First-principles data

PdAg6Au2 [C2/m, No. 12] | DFT (r2SCAN) | N_4d(E_F) of Pd in states/(eV·Pd atom): 0.23 | N_4d(E_F) of Ag in states/(eV·Ag atom): 0.042 | N_5d(E_F) of Au in states/(eV·Au atom): 0.068
Fr2AgPbF6 [Fm-3m] | DFT (r2SCAN) | ΔE_f: -2.36 eV per atom
SrRhSb [P2_1/c, No. 14] | r2SCAN+rVV10 | intraband plasma frequency: 1.99 eV | r.m.s. Fermi speed: 3.88 ×10⁵ m/s | electrical resistivity times electron MFP: 51.3 ×10⁻¹⁶ Ω m² | minimum unscreened plasma frequency: 1.55 eV | maximum plasma frequency: 2.25 eV | electrical resistivity times electron mean free path (ρ·λ) for transport along the best axis: 41.3 ×10⁻¹⁶ Ω m²
TlEu(CO3)2 [C2/c, No. 15] | r2SCAN shifted to the HSE06 gap | n (E ∥ c, λ = 589 nm): 1.88 | n(589 nm) for E ⊥ bc: 2.27 | refractive index at 589 nm for light polarized along b: 2.46
Sc10Bi3Te3 [P-62m, No. 189] | DFT (r2SCAN) | mean Bader atomic volume of scandium: 14.9 Å³ | mean Bader atomic volume of bismuth: 39.1 Å³ | mean Bader atomic volume of tellurium: 36.9 Å³
CuGaCl4 [P-42c, No. 112] | hybrid DFT (HSE06) | calculated band gap E_g: 3.79 eV
BaCa2MoN4 [Pbca] | DFT (r2SCAN) | B/G ratio: 1.87 | longitudinal speed of sound: 5.34 km s⁻¹ | transverse elastic wave velocity v_t: 2.99 km s⁻¹ | average speed of sound: 3.32 km s⁻¹ | Debye temperature T_D: 382 K | κ_L,min: 0.94 W/m-K
AcCrPuO6 [P-31c, No. 163] | r2SCAN+U | magnetic moment per atom: 0.56 Bohr magnetons per atom
NiIrGe2 [P2_1/m, No. 11] | DFT (r2SCAN) | ρλ product along the least favorable axis: 49.1 ×10⁻¹⁶ Ω m²
BaGa2Te2S2 [Cccm] | r2SCAN+rVV10 | K_0: 30 GPa
GdCuGa3 [I4mm] | DFT (r2SCAN) | atomic volume: 17.8 Å³ per atom [measured: volume = 17.87 Å³/atom (293 K, diffraction)]
BaLaIn2 [P4/mmm, No. 123] | DFT (r2SCAN) | ΔE_f: -0.58 eV per atom
LaPdBeN [P4/nmm, No. 129] | DFT (r2SCAN) | reflectivity (450 nm): 36 % | reflectivity (550 nm): 35 % | reflectivity (633 nm): 36 % | reflectivity (650 nm): 38 %
Tl6IBr5 [C2/m] | r2SCAN+rVV10 | electron effective mass for density of states calculations: 0.65 m₀ | 300 K effective density of conduction-band states N_C: 1.3e+19 cm^-3 | energy separation between the two lowest conduction bands: 0.82 eV | hole mass: 0.43 m₀ | valence-band density-of-states effective mass: 0.99 m₀ | valence band effective density of states N_v at room temperature: 2.5e+19 cm^-3
ScHf2NiCu2Al3 [Amm2] | DFT (r2SCAN) | CIELAB lightness: 77 | CIE 1976 a* coordinate: 1 | CIELAB b*: -1 | CIE 1976 a,b chroma: 2
SrAgSn2 [Cmcm] | DFT (r2SCAN) | occupation n_4d per Ag atom: 9.8 | Ag 4d-band center vs. E_F (occupied states): -5.19 eV | occupation n_5s per Sn atom: 1.6 | Sn 5s-band center vs. E_F (occupied states): -7.28 eV | occupation n_5p per Sn atom: 3.1 | Sn 5p-band center vs. E_F (occupied states): -2.64 eV
Bi7Cu4S12 [C2/m, No. 12] | DFT (r2SCAN) | mean atoms-in-molecules (AIM) charge on Bi: 1.25 e | mean atoms-in-molecules (AIM) charge on Cu: 0.52 e | mean atoms-in-molecules (AIM) charge on S: -0.90 e
KFeAsF6 [C2, No. 5] | r2SCAN+U | saturation magnetic polarisation J_s: 0.31 T
LiSrNp2O8 [C2/m] | DFT (r2SCAN) | calculated band gap E_g: 0.00 eV
Na2CeSbTe4 [P2/m, No. 10] | r2SCAN+rVV10 | hole effective mass along b: 42 m₀
MnSbTe3 [Pnma, No. 62] | r2SCAN+rVV10 | Mn–Te nearest-neighbor distance: 2.71 Å | Sb–Te nearest-neighbor distance: 2.88 Å
Cs3H2I3 [P-1, No. 2] | r2SCAN+rVV10 shifted to the HSE06 gap | real part of the refractive index at 589 nm with the electric field 30° off the a axis: 1.80 | refractive index (589 nm, 36° from c): 1.81 | refractive index at 589 nm in a direction 49° from the b axis: 1.83
La6Ga2N [C2/m] | DFT (r2SCAN) | electric field gradient (EFG) V_zz at gallium nuclei: 0.65 ×10²¹ V/m² | asymmetry parameter η of the Ga EFG tensor: 0.77 | magnitude of the Ga quadrupole coupling constant: 2.67 MHz | highest-frequency Ga NQR line: 1.46 MHz | electric field gradient (EFG) V_zz at nitrogen nuclei: 0.11 ×10²¹ V/m² | asymmetry parameter η of the N EFG tensor: 0.87
TiCrP [P-62m] | DFT (r2SCAN) | electric field gradient (EFG) V_zz at titanium nuclei: 2.28 ×10²¹ V/m² | asymmetry parameter η of the Ti EFG tensor: 0.73 | magnitude of the Ti quadrupole coupling constant: 13.6 MHz | highest-frequency Ti NQR line: 2.76 MHz | electric field gradient (EFG) V_zz at chromium nuclei: 2.99 ×10²¹ V/m² | asymmetry parameter η of the Cr EFG tensor: 0.13